Computed values

| Compound | Space group | Case | Functional | Result | experiment |
|---|---|---|---|---|---|
| ScZn2AgO4 | P-3m1, no. 164 | - | r2SCAN | volume 12.8 Å^3/atom | - |
| calcium molybdenum oxide (CaMoO4) | Pbcn, no. 60 | - | r2SCAN | heat of formation -2.72 eV/atom | CaMoO4 (I41/a): formation enthalpy -1546 kJ/mol (298 K, Kubaschewski's thermochemical tables) |
| ordered Mg0.5Zn0.5SiO3 | R3, no. 146 | (10-10)-oriented surface | r2SCAN | E_surf 1.10 J m-2 | - |
| AlBa3O3NH2 | Cmce, no. 64 | (101)-oriented surface | r2SCAN+rVV10 | semilocal IP 2.67 eV; semi-local DFT electron affinity (EA) -0.92 eV | - |
| V11Hf3C12 | R-3, no. 148 | - | r2SCAN | calculated E_gap 0.00 eV | - |
| Rh2NaH7 | Cmmm, no. 65 | (110)-oriented surface | r2SCAN | E_surf 0.66 J m-2 | - |
| La2O2(O2) | C2/m | - | PBEsol | crystallographic density Dx 6.04 g/cm3; energy above the convex hull of competing phases 115 meV atom⁻¹ | - |
| Pt4Y3 | R-3, no. 148 | - | r2SCAN | total magnetic moment per atom 0.00 μB/atom | - |